DFT-PBE predicts that rhombohedral Pb<sub>4</sub>HfO<sub>6</sub> in R-3c has an orientationally averaged effective hole mass (harmonic average) of 0.837 m_e. DFT-r2SCAN gives InScO3 in P3m1 a calculated lowest direct band-gap energy E<sub>dir</sub> of 1.594 eV. DFT-PBEsol gives Cu4GaAsO8 in I-4m2 a DOS within ~0.4 eV of E<sub>F</sub> of 0.305 states/eV per atom, a spin polarisation in the vicinity of the Fermi level of -6.06 % and a maximum atom-resolved spin moment of 0.535 μB. MACE-MPA-0+D3(BJ) (machine-learned potential) predicts that BaPbTi2O6 in Amm2 (on the lattice of BaPbSn2O6) (remark: without LO-TO splitting) has a highest optical phonon frequency at Γ of 601 1/cm. PBE+D3(BJ) predicts that trigonal TiSnS<sub>3</sub>Se in P3m1 ((0001) in-plane biaxial strain of +1.6%) has a lattice parameter along the a axis of 3.615 angstrom, a c of 11.43 angstrom, a calculated density of 4.385 g/cc, an avg. NN distance r<sub>NN</sub> of 2.530 angstrom, a shortest center-to-vertex distance in the Se coordination polyhedron of 2.601 angstrom and a maximum distance from Se to its first-shell neighbors of 2.601 angstrom. TPSS predicts that cubic TlMnF<sub>3</sub> in Pm-3m ([001] axis strained uniaxially by +1.5%) (remark: doubtful) has an effective mass of electrons of 0.48 m_e. PET-OMat-S (machine-learned potential) predicts that tetragonal Na<sub>2</sub>HgO<sub>2</sub> in I4/mmm has a volume of 16.1 Å^3/atom. Experimentally, it has a volume of 15.58 Å³/atom (diffraction). WC predicts that tetragonal Hf<sub>3</sub>GeO<sub>8</sub> in P4/mmm (remark: doubtful: the gap is so narrow that the bands may be crossed or inverted) has a calculated lowest direct band-gap energy E<sub>dir</sub> of 0.060 eV.